Simulation summary

ordered AlTe0.75Se0.25At in P1; HSE06+D3(BJ); calculated band gap: 1.88 eV
CdI2-type HfSe2, 3 GPa; HSE06+D3(BJ); calculated band gap: 0.36 eV; vs measured: HfSe2 (P-3m1) at ambient pressure: band gap 1.31 eV (20 K, transmittance and thermoreflectance)
Hg5Cu in P4/mmm; WC; calculated band gap: 0.00 eV
Li3PTeSe3 in Cm; DD-PBE0; calculated band gap: 2.87 eV
3R-AgGaO2, under uniaxial strain of +1% in the [11-20] direction; HSE06; calculated band gap: 2.00 eV; vs measured: unstrained AgGaO2 (3-layer polytype, R-3m): band gap 2.5 eV (powder, diffuse reflectance)
TiSi2C3 in P3m1, under uniaxial strain of -3% in the [0001] direction; PBEsol; calculated band gap: 1.21 eV
Zr2VRe in R-3m; HSEsol; calculated band gap: 0.00 eV
CoGa2Se4 in I-42m; HISS; calculated band gap: 2.80 eV